Calculated properties

* tetragonal BaGa₂ (P4/nmm, No. 129), point defect Zn_Ga (site 2 of 2), 1/16 substitution: GGA-PBE density of electronic states g(E) within roughly 0.4 eV on either side of the Fermi level 0.322 states/eV per atom
* γ-gallium monoselenide: HSE06@PBE theoretical smallest direct gap 1.703 eV; vs experiment: band gap 2.0 eV
* body-centered tetragonal indium metal, point defect Nᵢ⁰, vs. pure elements, 27 atoms/cell: MACE-MPA-0 (machine-learned potential) (remark: doubtful) defect formation energy 1.3 eV
* PdNiSi (Amm2), (010) surface, 5.6 Å film: GGA-PBEsol work function 4.9 eV
* zinc-blende magnesium selenide, (110)-oriented surface, film thickness 12.6 Å: PBE+D3(BJ) (remark: doubtful: it includes the strain energy of another functional's geometry) E_surf 0.7 J/m²
* orthorhombic calcium difluoride (Pnma, No. 62), (010)-oriented surface, film thickness 5.5 Å: GGA-PBEsol E_vac − E_VBM 8.3 eV; vs experiment: CaF2 (Fm-3m): ionisation energy 11.96 eV (printed as work function, counted from valence band top)
* rhombohedral Cd₂SSe (R3m, No. 160), (11-20)-oriented surface, film thickness 8.4 Å: GGA-PBEsol E_vac − E_VBM 5.8 eV
* SnGe2SeTe2 (P3m1), (11-20) surface, 6.3 Å film: GGA-PBEsol EA 4.3 eV
* monoclinic Mg₂Cd₄Te₅S (Cm, No. 8): PET-MAD-S 1.6 (machine-learned potential) bulk elastic modulus 40 GPa
* InAlP₂, film, in (11-20) orientation,, film thickness ~8 Å, {110}-oriented with respect to the parent cubic axes: HSE03 EA 3.9 eV
* Al3B5N8 (Cm), Ge substituting for Al (site 1 of 3), 1 in 6: PBEsol+D3 total spin moment per cell 0.937 Bohr magnetons, maximum site-projected spin moment 0.099 Bohr magnetons
* monoclinic HgZn₃S₄ (Cm, No. 8), (010)-oriented surface, film thickness 5.8 Å: GGA-PBEsol E_vac − E_VBM 6.1 eV
* D022 niobium trialuminide, point defect Ga_Al (site 2 of 2), 1/27 substitution: GGA-PBE density of electronic states g(E) within roughly 0.4 eV on either side of the Fermi level 0.153 states/eV per atom
* C16 Al₂Cu, (101)-oriented surface, film thickness 7.6 Å: GGA-PBE work function 4.4 eV
* TaAl, (110) film, about 12 Å thick ({100} on the underlying cubic axes), with In for the outermost Al: LDA density of electronic states g(E) within roughly 0.2 eV on either side of the Fermi level 0.523 states/eV per atom
* beta-carborundum, (110)-oriented surface, slab thickness 10.9 Å, H-passivated: GGA-PBE E_vac − E_VBM 5.1 eV
* wurtzite zinc monoxide, (10-10)-oriented surface, film thickness 11.4 Å: r²SCAN mean nearest-neighbor separation 1.922 Å, distance between the top and bottom atomic planes of the slab 9.338 Å, minimum interatomic distance 1.850 Å
* zinc-blende SnSi, point defect As_Sn, 1/16 substitution: GGA-PBEsol theoretical HOMO-LUMO gap 0.000 eV
* Ge2SiC (P3m1), (11-20) surface, 7.1 Å film: r²SCAN E_vac − E_VBM 4.8 eV
* triclinic SbAsP₂ (P1, No. 1), free-standing 2D crystal, number of layers: 1: PBE+D3(BJ) mean nearest-neighbor separation 2.424 Å, distance between the outermost atomic planes 2.788 Å, unit-cell edge length a 3.732 Å, cell parameter along the b axis 4.169 Å
* tetragonal Mg₂SnSiN₄ (I-4, No. 82), (100)-oriented surface, film thickness 9.4 Å: LDA E_vac − E_VBM 5.6 eV
* cubic molybdenum (Im-3m, No. 229), (110)-oriented surface, film thickness 11.1 Å: LDA (remark: doubtful: it includes the strain energy of another functional's geometry) E_surf 3.2 J/m²; vs experiment: Mo (bcc, Im-3m): mean surface energy 2.2 J/m²
* tetragonal Cd₄Te₂SeS (P-42m, No. 111): GGA-PBEsol longitudinal sound velocity v_l (polycrystalline) 3.488 km/s, S-wave velocity of the polycrystalline material 1.630 km/s, Debye temperature derived from elastic moduli 176.1 K
* trigonal HfZr₃P₄I₄ (P3m1, No. 156): HSEsol theoretical band-gap energy 2.1 eV
* L11 NiCu: optB86b-vdW (remark: doubtful) net spin moment 0.1 Bohr magnetons per atom
* monoclinic TaNb₂Co₈Al (Cm, No. 8): GGA-PBEsol theoretical band-gap energy 0.0 eV
* monoclinic ScAlN₂ (C2/m, No. 12), point defect Al_Sc⁰ (site 1 of 2), vs. pure elements, 24 atoms/cell: GGA-PBEsol defect formation energy 1.4 eV
* chalcopyrite CGSe, (110)-oriented surface, film thickness 5.9 Å: r²SCAN E_vac − E_VBM 5.5 eV
* tetragonal SrCa₂AsBr₃ (P4/mmm, No. 123): LDA formation energy from the elements -2.0 eV/atom
* In2GaAlAs4 (R3m), Pb substituting for Ga, 1 in 4: GGA-PBEsol unit-cell edge length a 4.203 Å, lattice constant c 41.02 Å, mean dopant–neighbour distance over the 4 closest atoms 2.748 Å, change in cell volume per atom 2.664 %
* hexagonal VMoS₂Se₂ (P-6m2, No. 187), point defect v_Mo⁰, vs. pure elements, 24 atoms/cell: PET-OMat-S (machine-learned potential) (remark: doubtful: it includes the strain energy of another functional's geometry) defect formation energy 6.3 eV
* cubic Li₂AgIn (F-43m, No. 216), point defect V_Li⁰ (next to 4 In and 4 Li), vs. pure elements, 32 atoms/cell: WC (remark: doubtful: it includes the strain energy of another functional's geometry) defect formation energy 1.0 eV